According to r²SCAN, marcasite-type RuSb2 (space group Pnnm) has a formation energy from the elements of -0.29 eV atom⁻¹. When it is measured, the formation enthalpy is -50.4 kJ/mol (give or take 0.016, by direct synthesis calorimetry).
At the r²SCAN level, Ga₃RhO₆ (space group R3̄) shows a K_0 of 235 GPa.
According to r²SCAN, the (101̄1) surface of Zr₂Fe₃Co (space group R3̄m) has a surface energy σ of 2.39 J m-2.
At the HSE level, Cd2Zn2PSe2Br (space group P1) shows a calculated bandgap of 2.07 eV.
At the r²SCAN level, Sr₁₆AuTi₆TaO₃₂ (space group P4/mmm) shows a total magnetic moment per atom of 0.00 μ_B/atom.
At the r²SCAN level, Zr₈B₅AsN₄ (space group R3̄m) (remark: the magnetic order is undecided) shows a total magnetic moment per atom of 0.01 μ_B/atom.
According to HSE, CsZn4Al5Te12 (space group P1) has a calculated smallest valence-to-conduction band separation at the same k-point of 2.71 eV and a calculated E_g^SOC of 2.47 eV.
According to r²SCAN, LuAl₃C₃ (space group R3m) has a volume per atom of 12.1 Å3/atom.
At the r²SCAN level, antifluorite Rh₂As shows a K_0 of 212 GPa.
According to GGA-PBEsol, Cr₄C₃N (space group P6̄m2) has a volume per atom of 8.0 Å3/atom.
At the the study of a defect (r2SCAN+rVV10, against HSE06's band edges) level, the H interstitial in TaS₂Br₂ (space group C2/m) shows a ΔE_f of the defect at midgap under optimal growth conditions for its formation of 1.34 eV.
According to r2SCAN+rVV10, Ta₁₂W₄InSe₇ (space group P4mm) has a calculated bandgap of 0.00 eV.
According to r²SCAN, NaSc₅Ir₄Ag₂ (space group P4/nmm) has a calculated bandgap of 0.00 eV.
At the r²SCAN level, the (107) surface of CuAu₂ (space group I4/mmm) shows a work function φ of 4.95 eV.
At the r2SCAN+rVV10 level, the (102) surface of MgZnTe2 (space group I-42d) shows a surface energy σ of 0.45 J m-2.
According to r2SCAN, with faces that a learned potential relaxed and DFT didn't, SrNi₂AlSi (space group P4/nmm) has a formation energy of a 5 nm nanoparticle from MLIP-relaxed slabs (no DFT relaxation) of -0.431 eV atom⁻¹.
According to r2SCAN+U, Ca₃V₅O₁₂ (space group R3̄c) has a theoretical density of 3.93 g cm⁻³ and a decomposition energy (negative if stable) of -1 meV/atom.
At the r²SCAN level, the (101̄7) surface of ordered Ge₀.₅Si₀.₅ (space group R3̄m) (remark: may be polar) shows a surface energy σ of 1.35 J m-2.
According to r²SCAN, PrNi4Ru (space group Cmmm) (remark: 4f moments left out) has a total magnetic moment per atom of 0.53 μ_B/atom.
According to r²SCAN, Co₈Ni₁₃B₆Sb₂ (space group Fm3̄m) has a volume per atom of 9.9 Å3/atom.
At the HSE06+D3 level, magnesium sulfide (space group R3m) shows a calculated smallest valence-to-conduction band separation at the same k-point of 4.72 eV, a theoretical density of 2.14 g cm⁻³ and a decomposition energy (negative if stable) of 110 meV/atom. Measurements on MgS (cubic, Fm-3m) find a density of 2.68 g/cm³ (298 K).
At the r2SCAN+rVV10 level, the (01-15) surface of MgHgTe2 (space group R3m) (remark: may be polar) shows a surface energy σ of 0.44 J m-2.
According to r²SCAN, the (151) surface of MnNi₂Pt₃ (space group Cmmm) has a work function φ of 4.76 eV.
At the r²SCAN level, the (101̄1) surface of SrCo₂F₆ (space group P3̄1m) shows a surface energy σ of 0.53 J m-2.
According to the study of a defect (r2SCAN+rVV10, against HSE06's band edges, with one trapped carrier's self-interaction removed), Li at the Zn position in Zn₂AsBr (space group I4̄2d) has a formation energy of the dopant with the Fermi level at midgap of 1.32 eV.
According to r²SCAN, Nb₉C₈ (space group P6₃/mcm) has a formation energy from the elements of -0.65 eV atom⁻¹.
At the the study of adsorption in HSE06 (starting from r2SCAN's structures) level, the (010) surface of Ba4CrTiS8 (space group Pmc21) (slab: large) shows a ΔE_H* (HSE06) of -0.08 eV.
At the HSE level, KReN₂ (space group P6₃/mmc) shows a calculated bandgap of 0.30 eV.
At the r2SCAN+rVV10 level, FrScO₂ (space group P4/nmm) shows a total magnetic moment per atom of 0.00 μ_B/atom.
According to HSE, lutetium oxyselenide (space group P6₃/mmc) has a calculated bandgap of 3.03 eV.
At the r²SCAN level, Mg₂NiO₄ (space group P4₁22) (element: O) shows an O vacancy formation energy E_vac at the surface of 1.89 eV.
According to DD-r2SCANH with spin-orbit coupling, LaAgAlTaO₆ (space group F4̄3m) has a calculated bandgap of 4.98 eV.